chalcopyrite copper gallium telluride, substitutional Ge impurity at the Ga site, 25% Ge doping | GGA-PBEsol | calculated HOMO-LUMO energy gap ΔE_HL: 0.000 eV
MgV2O4 (space group P3m1) | r2SCAN+SOC | electronic density of states near the Fermi level (within about 0.4 eV): 0.387 states/eV per atom | maximum atom-resolved spin moment: 1.930 μ_B | maximum on-site orbital magnetic moment (absolute value): 0.038 μ_B; vs measured: MgV2O4 (tetragonally distorted spinel, I-4m2): ordered moment = 0.47 μB (for V, neutron diffraction)
Ta8Ni (space group I4/mmm, tetragonal) | optPBE-vdW | electronic density of states near the Fermi level (within about 0.2 eV): 0.880 states/eV per atom
Pt3Cu2Al10 (space group I4/mmm), Zn substituting for Cu, 1 in 4 | r2SCAN+rVV10 | substitution energy E_sub: 0.48 eV
ScAl3Ge2Se2 (space group I4/mmm, tetragonal) | r²SCAN | electronic density of states near the Fermi level (within about 0.4 eV): 0.280 states/eV per atom | arithmetic mean of the Voigt and Reuss shear moduli: 37.07 GPa | isotropic Young's modulus in the Voigt–Reuss–Hill (VRH) scheme: 95.42 GPa | energy of mixing ΔE_mix (reference states: Sc2GeSe and Al2GeSe, both in space group P4/mmm): 86.76 meV/atom | Poisson's ratio (Voigt–Reuss–Hill average): 0.287 | longitudinal acoustic velocity (polycrystalline average): 5.239 km/s
C11b molybdenum digermanide, substitutional Hf impurity at the Mo site, 1 in every 16 substituted | r2SCAN+SOC | electronic density of states near the Fermi level (within about 0.4 eV): 0.262 states/eV per atom
HfTi2NbN4 (space group Cmmm), S substituting for N (next to 2 Hf, 2 Nb and 2 Ti), 1 in 16 | r²SCAN | substitution energy E_sub: 2.66 eV
Ba8AuIn2 (space group C2/m) | r²SCAN | average volume per atom: 44.9 Å^3/atom
PbBi2O6 (space group P-31m, trigonal) | HSE06 | E_f: -0.85 eV/atom
BaPd2SnSb (space group P4/nmm), (100) surface, 4.7 Å film | PBEsol+DMFT | long-time d-shell moment in the paramagnet (maximum over sites): 0.023 μ_B | max. instantaneous d moment: 0.648 μ_B | QP mass enhancement: 1.009
(0001) beta-uranium sesquinitride surface, slab thickness = 11.3 Å | HSEsol (remark: doubtful: this k-mesh is coarse for a metal) | work function: 3.81 eV
(0 1 0) In5NP2As2 surface (space group Cm, monoclinic), slab thickness = 8.2 Å | r²SCAN | EA: 4.16 eV
infinite-layer SrCuO2 (space group P4/mmm, tetragonal), substitutional Si impurity at the Cu site, 1 in every 8 substituted | r²SCAN | electronic density of states near the Fermi level (within about 0.4 eV): 0.242 states/eV per atom
Ga3Al5N7P (space group P3m1, trigonal) | PBEsol+D3(BJ) | calculated HOMO-LUMO energy gap ΔE_HL: 0.000 eV
Ta10Ge5Si (space group F222), neutral Ta vacancy (11-fold site), 32-atom cell | r²SCAN | average outward movement of the atoms coordinating the defect site: -0.047 Å | maximum displacement of a host atom from its unrelaxed position: 0.312 Å
PtCu2Al2 (space group P3m1, trigonal), neutral Al vacancy (8-fold site), pure-element reservoirs, 30-atom supercell | GGA-PBEsol | energy of formation: 2.05 eV